Simulation summary

Q: What does PET-MAD-S 1.6 (machine-learned potential) give for Si7C (P-43m)?
A: The volume is 17.2 Å³/atom.

Task: estimate the DFT (PBEsol) result for Ba2HfTe4 (I4/mmm).
Answer: volume 37.0 Å³/atom

Q: What does GFN1-xTB (tight binding) give for Mo2SSe3 (P3m1) (remark: doubtful: it relaxed to a cell whose proportions differ from the given one's by over 8%)?
A: The volume is 19.6 Å³/atom.

Task: estimate the MACE-MPA-0 (machine-learned potential) result for InScO3 (R-3).
Answer: volume 12.6 Å³/atom

Task: estimate the SevenNet-0 (machine-learned potential) result for IrCo2Pt (I-4m2) (-1% biaxial strain parallel to (100)).
Answer: volume 13.0 Å³/atom

Task: estimate the PET-OMat-S (machine-learned potential) result for Ge3Si3N8 (C2).
Answer: volume 10.7 Å³/atom

Task: estimate the PET-OMat-S (machine-learned potential) result for calcite-type GaBO3 (-3% biaxial strain parallel to (0001)).
Answer: volume 8.6 Å³/atom
Measurements on unstrained GaBO3 (R-3c) find a volume of 8.53 Å³/atom (100 K, diffraction).

Task: estimate the DFT-LDA result for AgInI4 (P-3m1).
Answer: volume 31.8 Å³/atom